| Compound | Space group | Case | Method | Remark | Result | lab value |
|---|---|---|---|---|---|---|
| AgPS3 | C2/m | (110) surface, 22.6 Å film | PBE | - | conduction band minimum below the vacuum level 4.32 eV | - |
| NbO3Pb | No. 221 | - | LDA | - | bulk modulus K 214 GPa | - |
| YPd2Sb2 | P4/nmm | (100) surface, 4.5 Å film | PBEsol | - | vacuum work function 4.03 eV | - |
| (010) ordered Ba0.5Sr0.5 surface | No. 65 | 10.1 Å thick film | PBE | - | DOS within ~0.2 eV of EF 1.207 states/eV per atom | - |
| Mg2O3Zn | No. 164 | - | B3LYP+D3(BJ) | - | calculated max. energy gap near EF 5.403 eV; calculated E_LUMO − E_HOMO 5.403 eV | - |
| CaCl2-type GeO2 | Pnnm | neutral Ge vacancy, under -1% of biaxial strain in the (100) plane, 24-atom cell, Ge-rich | PBEsol | - | defect formation energy 11.74 eV | - |
| hexagonal CsMgCl3 | P63/mmc | neutral Cl vacancy, 30-atom cell, from the pure elements | PBE+D3(BJ) | doubtful: it includes the strain energy of another functional's geometry | defect formation energy 4.60 eV | - |
| O8Sn3Ti | No. 148 | - | MACE-MPA-0 (machine-learned potential) | doubtful: the cell and its end members may not have kept one structure | mixing energy relative to SnO2 and TiO2 in the Pa-3 structure 1.427 meV/atom | - |
| TaWO4 | Cmmm | (100) surface, 7.0 Å film | PBEsol | - | surface formation energy 1.50 J m-2 | - |
| ordered Mg2Si0.5Ge0.5 | No. 123 | neutral Ge monovacancy (VGe), calculated in a cell of 24 atoms | PBE | doubtful: the moment doesn't fit the electron count, so bands are partly filled on this k-mesh | M_tot per cell 0.765 μ_B; maximum local spin moment 0.012 μ_B | - |
| (111) L12 FeNi3 surface | No. 221 | 4.0 Å thick film | PBEsol | - | magnetic moment 1.16 μB/atom | - |
| (11-20) Co2Fe surface | No. 187 | 4.9 Å thick film | PBEsol | - | surface formation energy 2.72 J m-2 | - |
| GeMgO4Sn2 | No. 6 | two-dimensional (2D) nanosheet, number of layers: 1 | PBEsol0 | doubtful | VBM depth below vacuum 5.57 eV | - |
| ordered Sn0.5Ge0.5S | - | two-dimensional (2D) nanosheet | PBE | - | calculated max. energy gap near EF 1.056 eV; calculated E_LUMO − E_HOMO 1.056 eV | - |
| CdSnSb2 | R3m | - | PET-OMat-S (machine-learned potential) | - | wavenumber of the lowest-lying optical phonon at the Brillouin zone centre (negative if imaginary) 20.29 cm⁻¹ | - |
| MgHg2S2Se | P3m1 | - | PBE | doubtful | formation energy from the elements -0.52 eV per atom | - |
| aluminum orthotantalate (AlTaO4) | No. 36 | - | WC | - | calculated E_gap 3.29 eV | - |
| CdI2-type hafnium(IV) sulfide | - | In-on-Hf substitution (InHf), sublattice concentration 1/9 | r2SCAN+D3(BJ)-ATM | - | calculated max. energy gap near EF 1.386 eV; calculated E_LUMO − E_HOMO 0.000 eV | undoped HfS2 (1T, CdI2-type, P-3m1): band gap 1.99 eV (300 K, optical absorption) |
| (11-20) AlBP2 surface | No. 156 | 13.9 Å thick film | PBE | doubtful: it includes the strain energy of another functional's geometry | surface formation energy 0.40 J m-2 | - |
| (100) ordered Zr0.5Ti0.5O2 surface | No. 119 | 7.7 Å thick film | PBE | - | calculated direct gap Eg,dir 3.345 eV | bulk Zr0.5Ti0.5O2 (alloy, Pbcn): band gap 3.65 eV (diffuse reflectance at room temperature) |
| trilithium arsenide (Li3As) | No. 191 | (11-20) face, 4.5 Å thick film | PBE | - | mean nearest-neighbour distance 2.429 Å; geometric slab thickness excluding atomic radii 2.450 Å; shortest interatomic distance 2.417 Å | - |
| Li2O2Pd | No. 71 | N-on-O substitution (NO), x_N = 4.17% | PBEsol | - | M_tot per cell 1 μ_B; maximum local spin moment 0.465 μ_B | - |
| alpha-ZrSi | Pnma | neutral Zr vacancy, 32-atom cell, Zr-rich | PET-OMat-S (machine-learned potential) | - | defect formation energy 3.69 eV | - |
| rock-salt NaF | Fm-3m | - | AM05 | - | atomic volume 13.0 A^3/atom | volume 12.44 Å³/atom (303 K, diffraction) |